Computed values

crystal  space group  case  experiment  method  remark  result
rhombohedral PbSiGe2  R3m  uniaxially strained by -1% along [1-100]  -  LAK  -  density of states N(E) averaged over approximately EF ± 0.2 eV 0.099 states/eV per atom
pyrite-type titanium dioxide  Pa-3  3 GPa  TiO2 (phase not stated) at ambient pressure: density = 4.25 g/cm³ (theoretical density)  GGA-PBEsol  -  unit-cell parameter a 4.830 Å; calculated density 4.707 g/cm³; mean NN distance 1.973 Å; average of the 6 shortest interatomic distances from the Ti site 1.973 Å
Sc5InAlN7  Cm  -1.6% biaxial strain in the (001) plane  -  GGA-PBEsol  -  computed bandgap 0.63 eV
hexagonal InGaSeTe  P-6m2  under biaxial strain of -0.5% in the (0001) plane  -  PBE+D3(BJ)  -  mean atomic volume 29.4 Å3/atom
tetragonal GdNbO4 (gadolinium niobate)  I41/amd  -  -  GGA-PBEsol  -  calculated density 5.875 g/cm³; mean NN distance 1.920 Å; unit-cell parameter a 7.310 Å; lattice parameter c 6.647 Å; average of the 8 shortest interatomic distances from the Gd site 2.421 Å
B1 indium nitride  -  -  InN (F-43m): highest zone-centre phonon = 457 cm⁻¹ (film, Raman scattering)  GGA-PBE  without LO-TO splitting  ω_max(Γ) 251 cm⁻¹
HfWO5  Cm  -0.5% biaxial strain in the (100) plane  -  GGA-PBEsol  -  mean atomic volume 14.0 Å3/atom
orthorhombic W3Cu  Cmmm  4.5 GPa  -  PBE+rVV10L  -  density of states N(E) averaged over approximately EF ± 0.2 eV 0.610 states/eV per atom; Fermi-surface average of vF 5.106 10⁵ m/s
trigonal Ti4Cr2CN  P-3m1  -  -  GGA-PBEsol  -  mean atomic volume 12.3 Å3/atom
Ge3Bi2Se3Te3  C2/m  -  -  optB88-vdW  doubtful: it includes the strain energy of another functional's geometry  formation enthalpy -0.16 eV per atom
Lu2ZnS4  Fd-3m  -  -  PET-OMat-S+D3(BJ) (machine-learned potential)  -  mean atomic volume 22.0 Å3/atom
monoclinic Au3In2Bi  C2/m  -  -  GGA-PBE  -  calculated density 12.06 g/cm³; mean NN distance 2.945 Å; unit-cell parameter a 9.020 Å; b-axis lattice constant 5.387 Å; lattice parameter c 5.917 Å; lattice parameter β (conventional cell) 99.50 degrees
cubic MgMnTi4O8  F-43m  -  -  MACE-MPA-0 (machine-learned potential)  -  bulk modulus B 157 GPa
trigonal Ti2Si3C5  P3m1  -  -  HSE06 hybrid DFT  -  computed direct gap Eg,dir 2.096 eV
hexagonal WSSe  P-6m2  under biaxial strain of +0.8% in the (0001) plane  WSSe (P3m1): optical gap = 1.84 eV (film, 1 layer, photoluminescence band centre)  PBE0@PBE  doubtful: the step to a band edge, which was taken from another method's bands, may not hold here  computed bandgap 1.32 eV
monoclinic P4S5 (tetraphosphorus pentasulfide)  P21/m  1 GPa  P4S5 (β, P21/m) at ambient pressure: density = 2.26 g/cm³ (single crystal, X-ray density, X-ray diffraction)  r2SCAN+D3(BJ)  -  unit-cell parameter a 6.252 Å; b-axis lattice constant 10.60 Å; lattice parameter c 6.486 Å; calculated density 2.440 g/cm³; mean NN distance 2.103 Å; minimum distance from P to its nearest neighbors 2.096 Å